r²SCAN predicts that ZnSc2O4 (space group #227) has a mass per unit volume of 4.383 g/cc, a nearest-neighbor distance averaged over all atoms of 2.046 angstrom, a unit-cell edge length a of 8.727 angstrom and a mean bond length between the Zn site and its 4 nearest neighbours of 2.022 angstrom.
PET-OMat-S (machine-learned potential) gives m-LaNbO4 (remark: doubtful) a direction-averaged lattice contribution to the thermal conductivity at 300 K of 3.108 W m-1 K-1 and a directionally averaged lattice thermal conductivity at 300 K without isotope scattering of 3.109 W m-1 K-1.
r²SCAN predicts that Sc3TiRh2 (space group P4mm) has an atomic volume of 19 Å3/atom.
GGA-PBEsol gives ZnScInSSe3 (space group #1) a computed E_g^dir of 2.091 eV.
GGA-PBEsol predicts that BaLaCu4 (space group #191) has a stiffness matrix element C44 of 18.38 GPa, a directionally averaged bare plasma frequency of 4.018 eV, a Drude plasma frequency for light polarized in the basal plane of 4.565 eV, an intraband plasma energy for polarisation parallel to the c axis of 2.599 eV, a directionally averaged resistivity–mean free path product of 16.33 10⁻¹⁶ Ω m² and a ρλ perpendicular to the c-axis of 13.41 10⁻¹⁶ Ω m².
r²SCAN+rVV10 predicts that MoO3-II (space group #11) (+1.5% biaxial strain in the (001) plane) has a longest O–X distance (X = first-shell neighbor) of 1.959 angstrom and an out-of-plane strain ε_⊥ for the (001) orientation of -2.008 %.
r²SCAN+D3(BJ) predicts that LiBO2 (space group C2/c) (remark: without LO-TO splitting) has a highest optical phonon frequency at Γ of 1276 1/cm.
PBEsol+DMFT predicts that half-Heusler TiIrSb has a maximum long-time d-shell magnetic moment in the paramagnetic phase of 0.031 μB and a max. d-shell μ_inst of 1.566 μB.
LDA gives In3AlSb2As2 (space group #25) an atomic volume of 29 Å3/atom.
r²SCAN predicts that Al4P2AsSb (space group #156) has an orientationally averaged effective hole mass (harmonic average) of 0.289 m0.
r²SCAN predicts that ScAl2 (space group #194) has an electrical resistivity at 300 K of 16 μΩ-cm.
r²SCAN predicts that SiTe2 (space group #227) has an atomic volume of 28 Å3/atom.
PET-OMat-S (machine-learned potential) gives Mg5PdSn (space group #123) a stiffness matrix element C44 of 34.88 GPa, a Poisson's ratio (Voigt–Reuss–Hill average) of 0.289, a longitudinal wave speed c_L in a polycrystal of 4.767 km/s, an isotropic aggregate V_S of 2.595 km/s and a Debye temperature from elastic constants of 309.5 K.
PBEsol+DMFT gives Mn2SnS4 (space group Cmmm) a maximum long-time d-shell magnetic moment in the paramagnetic phase of 4.774 μB and a max. d-shell μ_inst of 4.797 μB.
PET-OMat-S (machine-learned potential) predicts that CuIn4AlTe8 (space group P-42m) has an atomic volume of 35 Å3/atom.
N12 predicts that Sc2PdCuAl4 (space group #38) (on the lattice of Y2PdCuAl4) has a DOS within ~0.2 eV of E_F of 0.368 states/eV per atom.
GGA-PBEsol gives Hf4AuGa (space group I422) a softest optical mode frequency at q = 0 (negative if unstable) of 72.97 1/cm.
r²SCAN predicts that kesterite Cu2ZnSnSe4 (-2% biaxial strain in the (001) plane) has an atomic volume of 23 Å3/atom. When unstrained Cu2ZnSnSe4 (I-42m) is measured, the volume is 22.93 Å³/atom (diffraction).
HISS gives SnSi4Ge3C2 (space group #44) an atomic volume of 17 Å3/atom.
HSE predicts that MoWO5 (space group #107) has a formation energy per atom of -1.8 eV/atom.
GGA-PBEsol predicts that Ti6InSb2 (space group #189) (remark: without LO-TO splitting) has a highest optical phonon frequency at Γ of 311 1/cm.
GGA-PBEsol predicts that Hf2NbZn (space group #123) has an electrical resistivity at 300 K of 34 μΩ-cm.
GGA-PBEsol gives Na2TiTeO6 (space group #146) (-2.4% biaxial strain in the (0001) plane, other dimensions held) (remark: without LO-TO splitting) a highest optical phonon frequency at Γ of 704 1/cm.
r²SCAN predicts that NbIrTiAl (space group F-43m) (on the lattice of NbIrCuAl) has a computed band gap of 0.0 eV.
BEEF-vdW predicts that SrMgAgZn (space group #160) has an atomic volume of 27 Å3/atom.
r²SCAN gives Cs2KNaOAt2 (space group Immm) an atomic volume of 40 Å3/atom.
r²SCAN gives BaCdBiH (space group #156) (on the lattice of BaMgBiH) a computed band gap of 0.7 eV.
r²SCAN predicts that Ag3Tl3Te4Se2 (space group C2/m) has a mass per unit volume of 8.283 g/cc, a nearest-neighbor distance averaged over all atoms of 2.848 angstrom, a unit-cell edge length a of 7.388 angstrom, a b of 12.69 angstrom, a unit-cell parameter c of 7.329 angstrom and an angle β between the conventional lattice vectors a and c of 110.5 degrees.
WC gives K4Na2PSb (space group P-6m2) a formation energy per atom of -0.4 eV/atom.
mBEEF predicts that TlScCdF6 (space group #149) has an electron effective mass m* of 0.76 m0.
r²SCAN predicts that Ca2ZnCd3Ga2Al2 (space group #5) (+1.5% shear strain between [001] and [010]) has a nearest-neighbor distance averaged over all atoms of 2.717 angstrom, a shortest Ca–X distance (X in the first shell) of 3.220 angstrom and a longest Ca–X distance (X = first-shell neighbor) of 3.761 angstrom.
LDA gives Ni3CuSi2 (space group #191) a DOS within ~0.2 eV of E_F of 0.468 states/eV per atom.